Q: What does DFT-PBEsol give for neutral interstitial nitrogen in cattierite (CoS2) (24 atoms per supercell)?
A: The electronic density of states near the Fermi level (within about 0.4 eV) is 0.653 states/eV per atom, the total spin moment per cell is 0.000 μB and the maximum local spin moment is 0.000 μB.

Q: What does DFT-PBE give for neutral antisite molybdenum on the silicon sublattice (site 3 of 5) in MoW2GeSi5 (I4mm, no. 107) (36 atoms per supercell)?
A: The electronic density of states near the Fermi level (within about 0.4 eV) is 0.283 states/eV per atom.

Q: What does vdW-DF-cx give for a substitutional bromine impurity at the selenium site (next to 3 Nb) in NbVSe2S2 (P3m1, no. 156) (1 out of 8)?
A: The electronic density of states near the Fermi level (within about 0.4 eV) is 0.635 states/eV per atom, the spin polarisation in the vicinity of the Fermi level is 19.50 % and the maximum local spin moment is 0.890 μB.

Task: estimate the DFT-PBE result for Ni3PtSi4 (R3, no. 146).
Answer: electronic density of states near the Fermi level (within about 0.4 eV) 0.381 states/eV per atom

Q: What does DFT-PBE give for a substitutional bismuth impurity at the tellurium site (next to 2 Pt and 1 Zr) in a sheet of PtZrSe2Te2 (x_Bi = 25%)?
A: The electronic density of states near the Fermi level (within about 0.4 eV) is 0.291 states/eV per atom.

Task: estimate the DFT (LDA) result for Al3TiNiCoRh2 (Amm2, no. 38).
Answer: electronic density of states near the Fermi level (within about 0.4 eV) 0.604 states/eV per atom

Task: estimate the DFT-r2SCAN result for Cr2FeS4 (Fd-3m, no. 227).
Answer: electronic density of states near the Fermi level (within about 0.4 eV) 0.356 states/eV per atom, spin polarisation in the vicinity of the Fermi level 96.02 % and maximum local spin moment 3.068 μB
As measured, it has an ordered moment of 4.2 μB (powder, for Fe, neutron diffraction).

Task: estimate the DFT-PBE result for AlRu2Ta (P4/mmm, no. 123).
Answer: electronic density of states near the Fermi level (within about 0.4 eV) 0.254 states/eV per atom